First-principles data

## γ-Ge3N4 (Fd-3m), +1.5% uniaxial strain along [111]
PBEsol+D3(BJ) results
volume: 9.9 Å³/atom

## Al2O3 (P63/mmc)
AM05 results
volume: 9.2 Å³/atom
experiment: Al2O3 (R-3c): volume 8.50 Å³/atom (diffraction)